Simulation summary

DFT-HSE06 run on Ta3NbAl4 in Pm finished: average volume per atom = 16.6 Å^3/atom
PET-OMAD-S+D3(BJ) (machine-learned potential) run on K2InGaH4 in #38 finished: average volume per atom = 18.1 Å^3/atom
HSE06+D3 run on CSe in #62, at 1.5 GPa finished: average volume per atom = 25.1 Å^3/atom
TM run on BaCu4P2 in #166 finished: average volume per atom = 16.1 Å^3/atom
r2SCAN+D3(BJ) run on TiAs2O6F2 in #147 finished: average volume per atom = 13.9 Å^3/atom
DFT-PBEsol run on pyrite-type IrO2 finished: average volume per atom = 9.7 Å^3/atom; vs measured: IrO2 (P42/mnm): volume 10.68 Å³/atom (diffraction)
DFT-r2SCAN run on Co4Nb3V in I4/mmm finished: average volume per atom = 13.3 Å^3/atom
DFT-r2SCAN run on Ti2Rh2AsP in #115 finished: average volume per atom = 16.2 Å^3/atom
DFT-r2SCAN run on Ti2TaSi3 in P2/m finished: average volume per atom = 14.7 Å^3/atom
MACE-MPA-0 (machine-learned potential) run on TiSiC2 in #186, -1.5% biaxial strain in the (10-10) plane finished: average volume per atom = 11.4 Å^3/atom
MACE-MPA-0 (machine-learned potential) run on SrMg4O5 in #12 finished: average volume per atom = 11.6 Å^3/atom
HSE06+D3(BJ) run on TiVTaS6 in P3m1 finished: average volume per atom = 17.5 Å^3/atom
vdW-DF3-opt2 run on Sc2HfCu in #123 finished: average volume per atom = 19.4 Å^3/atom
DFT-r2SCAN run on InAl3As3Sb in #156 finished: average volume per atom = 25.8 Å^3/atom
DFT-r2SCAN run on In2CF2 in #164 finished: average volume per atom = 13.1 Å^3/atom
DFT-PBEsol run on WV3Si3Ge in #6 finished: average volume per atom = 13.6 Å^3/atom
r2SCAN-L run on ferruccite (NaBF4) in Cmcm, at 3 GPa finished: average volume per atom = 10.6 Å^3/atom; vs measured: NaBF4 (Cmcm) at ambient pressure: volume 12.11 Å³/atom (diffraction)
OFR2 run on MnCoRuSn in Pmmm finished: average volume per atom = 14.0 Å^3/atom
DFT-PBEsol run on GaAl4N2As3 in #160 finished: average volume per atom = 17.4 Å^3/atom
DFT-r2SCAN run on AgIn2SnBi in #156 finished: average volume per atom = 27.6 Å^3/atom
DFT-PBEsol run on Hf4SiGe3 in #6 finished: average volume per atom = 17.5 Å^3/atom
TPSS run on LaRu2GeP in #107 finished: average volume per atom = 17.8 Å^3/atom
PET-OMat-S+D3(BJ) (machine-learned potential) run on AlTe in #166 finished: average volume per atom = 30.5 Å^3/atom
PET-OMAD-S (machine-learned potential) run on LiVTe2 in #194, +1% biaxial strain in the (0001) plane finished: average volume per atom = 21.0 Å^3/atom